| formula | space group | experiment | functional | formation energy [eV/atom] |
|---|---|---|---|---|
| W6Mn7 | R-3m, rhombohedral | - | r²SCAN | 0.10 |
| K3Nb8O21 | P6_3/mcm, hexagonal | - | r²SCAN | -2.84 |
| AgCuBr2 | Cm, monoclinic | - | r2SCAN+rVV10 | -0.32 |
| C20H16MnN6O10 | P-1, triclinic | - | r2SCAN+rVV10 | -0.47 |
| Na3PuBr6 | R3, rhombohedral | - | r2SCAN+U | -1.87 |
| FrCu3O2 | P-3m1, trigonal | - | r²SCAN | -0.80 |
| Y3IrPt2In3 | P-62m, hexagonal | - | r²SCAN | -1.02 |
| Ag3PbBr2F6 | C2/m, monoclinic | - | r²SCAN | -1.37 |
| LaNiSn2 | Cmcm, orthorhombic | - | r²SCAN | -0.70 |
| Ag3Mg4Mo6O24 | P-1, triclinic | - | r²SCAN | -2.10 |
| β-uranium disilicide | - | USi2 (I41/amd): formation enthalpy = -128.1 kJ/mol, or -0.4425 eV/atom (tellurium reaction calorimetry) | r²SCAN | -0.43 |
| CsCuScCl5 | C2/c, monoclinic | - | r2SCAN+rVV10 | -1.99 |
| Y2InS | R3m | - | r2SCAN+rVV10 | -1.39 |
| Ca4ScSe5 | I4/mmm, tetragonal | - | r2SCAN+rVV10 | -2.20 |
| ordered Sr0.5Ca0.5NpO4 | P2/c, monoclinic | - | r²SCAN | -3.22 |
| Sr2Au2In | P4/mbm, tetragonal | - | r²SCAN | -0.73 |
| TlNbB2O6 | Pna21 | - | r²SCAN | -2.48 |
| AcAg2Zn3 | P6/mmm, hexagonal | - | r²SCAN | -0.26 |
| C15H20BrNO3 | P21 | - | r2SCAN+rVV10 | -0.17 |
| ordered Ti2In0.5Ga0.5N | P-6m2, hexagonal | - | r²SCAN | -1.26 |
| La2Pt3AgAs4 | P-4m2, tetragonal | - | r²SCAN | -0.95 |
| SrCa2Zn | P4mm, tetragonal | - | r²SCAN | -0.10 |
| SrLa2Pt9 | R-3m | - | r²SCAN | -0.93 |
| Cu4Au4In | I4/m, tetragonal | - | r²SCAN | -0.04 |